{"formula": "ordered SnSe0.5Te1.5", "sg": "No. 156", "xc": "rVV10", "volume [Å³/atom]": 32.3}
{"formula": "ordered Cd0.25Zn0.75S", "sg": "No. 6", "case": "-0.8% biaxial strain in the (100) plane", "xc": "Stillinger-Weber (force field)", "volume [Å³/atom]": 20.8}
{"formula": "ZnNi3O4", "sg": "No. 166", "case": "-2% biaxial strain in the (0001) plane", "xc": "rigid-ion Morse (force field)", "volume [Å³/atom]": 8.9}
{"formula": "B1 scandium mononitride", "case": "-0.75% biaxial strain in the (001) plane", "xc": "GGA-PBE", "volume [Å³/atom]": 11.3, "experiment": "unstrained ScN (Fm-3m): volume = 10.94 Å³/atom (diffraction)"}
{"formula": "B2 YAu", "sg": "Pm-3m", "xc": "GGA-PBE", "volume [Å³/atom]": 23.4, "experiment": "volume = 22.54 Å³/atom (diffraction)"}
{"formula": "hcp Sn", "sg": "P63/mmc", "xc": "GFN1-xTB (tight binding)", "volume [Å³/atom]": 20.0, "experiment": "Sn (I41/amd): volume = 27.06 Å³/atom (298 K, diffraction)"}
{"formula": "GaVC2", "sg": "No. 186", "xc": "GGA-PBEsol", "volume [Å³/atom]": 11.8}
{"formula": "ordered W0.5Mo0.5Se1.5Te0.5", "sg": "No. 156", "case": "-1.2% biaxial strain in the (0001) plane", "xc": "r2SCAN+D3(BJ)", "volume [Å³/atom]": 21.3}
{"formula": "CaMg2Bi2", "sg": "No. 164", "case": "-0.5% uniaxial strain along [1-100]", "xc": "r²SCAN", "volume [Å³/atom]": 30.0, "experiment": "unstrained CaMg2Bi2 (P-3m1): volume = 29.76 Å³/atom (diffraction)"}
{"formula": "HgZnSiSe2S2", "sg": "No. 81", "case": "+1.5% biaxial strain in the (110) plane", "xc": "MACE-MPA-0 (machine-learned potential)", "volume [Å³/atom]": 25.1}
{"formula": "SrPbTi2O6", "sg": "No. 25", "xc": "GGA-PBEsol", "volume [Å³/atom]": 12.2}
{"formula": "BaSrHfSnO6", "sg": "No. 131", "xc": "GGA-PBEsol", "volume [Å³/atom]": 13.9}